orthorhombic CuFe₂S₃; revPBE+D3 (remark: D3 may have made this false; it relaxed far from the starting structure); volume: 15.6 Å³/atom; vs observed: volume = 18.68 Å³/atom (diffraction)
rock salt CrN (Fm-3m); LDA; TO phonon at Γ: 322 cm⁻¹
T′-Nd2CuO4 (I4/mmm); PBE0 (remark: 4f moments left out); spin moment of Cu: 0.66 μB; vs observed: ordered moment = 0.46 μB (for Cu, 80 K, neutron powder diffraction)
delta-YH2 (Fm-3m); r2SCANh; volume: 11.7 Å³/atom; vs observed: volume = 12.02 Å³/atom (diffraction)
In₄(P₂S₆)₃ (P2₁/c); revPBE (remark: it relaxed far from the starting structure); lattice constant a: 9.391 Å; lattice constant b: 10.819 Å; lattice constant c: 18.828 Å; cell angle β: 105.45 degrees
BaSO₄ (Pnma); PBEsol; lattice constant a: 8.848 Å; lattice constant b: 5.420 Å; lattice constant c: 7.134 Å; vs observed: a = 8.879, b = 5.454, c = 7.154 Å (diffraction, on the paper's own axes)
La₄Ni₃O₁₀ (Cmce); optB88-vdW; calculated band gap: 0.00 eV
orthorhombic PrScO₃; PBE+D3; electronic permittivity: 4.93
L12 YPd₃; BEEF-vdW; lattice constant a: 4.162 Å; vs observed: a = 4.076 Å (ordered Cu3Au type)
foordite SnNb₂O₆; vdW-DF-cx; lattice constant a: 17.102 Å; lattice constant b: 4.886 Å; lattice constant c: 5.556 Å; cell angle β: 90.94 degrees; vs observed: SnNb2O6 (C2/c): a = 17.12 Å (film, 20 nm, X-ray diffraction, on the paper's own axes)
NaBa4Sb3O12 (Im-3m); PBE0; energy of formation: -2.20 eV/atom
Ba2Cu3O4Cl2 (I4/mmm); revTPSS; volume: 19.6 Å³/atom; vs observed: volume = 19.10 Å³/atom (diffraction)
Al₂W₃O₁₂ (Pbcn); PBEsol; volume: 15.6 Å³/atom
matlockite-type BiOCl; r2SCAN; lattice constant a: 3.896 Å; lattice constant c: 7.569 Å; vs observed: a = 3.9, c = 7.38 Å (bismoclite, X-ray diffraction)
CsSbS2 (P21/c); vdW-DF2; calculated band gap: 1.59 eV
chalcopyrite AgGaSe₂; r2SCAN; isotropic shear modulus: 17.2 GPa; isotropic Young's modulus: 47.0 GPa; isotropic Poisson's ratio: 0.364; elastic constant C11: 76.5 GPa; elastic constant C12: 49.7 GPa; elastic constant C13: 49.9 GPa; vs observed: C11 = 80.1 GPa (inelastic neutron scattering), C12 = 51.6 GPa (inelastic neutron scattering), C13 = 52.6 GPa (inelastic neutron scattering)
beta′-MgAg; revPBE; bulk modulus: 59 GPa; vs observed: bulk modulus = 65.5 GPa (beta', single crystal, 300 K, from single-crystal elastic constants)
BaHo2ZnO5 (Pnma); r2SCAN+D3 (remark: 4f levels left out); calculated band gap: 3.64 eV
marcasite-type OsSb₂, r2SCAN-optimized structure; evGW0; calculated band gap: 0.78 eV; vs observed: band gap = 0.2 eV
benitoite (BaTiSi₃O₉); revPBE+D3; energy of formation: -2.88 eV/atom
terbium iron garnet (Tb₃Fe₅O₁₂); RPBE; elastic constant C33: 216 GPa; elastic constant C44: 64.5 GPa; elastic constant C66: 64.5 GPa
orthorhombic OsB₂; vdW-DF-cx; isotropic shear modulus: 165 GPa; isotropic Young's modulus: 423 GPa; isotropic Poisson's ratio: 0.280; elastic constant C11: 551 GPa; elastic constant C12: 183 GPa; elastic constant C13: 129 GPa; vs observed: Young's modulus = 410 GPa
tetragonal CsPb2Br5 (I4/mcm); AM05; isotropic shear modulus: 7.12 GPa; isotropic Young's modulus: 17.8 GPa; isotropic Poisson's ratio: 0.246; elastic constant C11: 27.7 GPa; elastic constant C12: 16.0 GPa; elastic constant C13: 5.3 GPa
schreibersite (Fe₃P); r2SCAN+D4; net moment: 1.73 μB/atom; vs observed: saturation moment per atom = 1.35 μB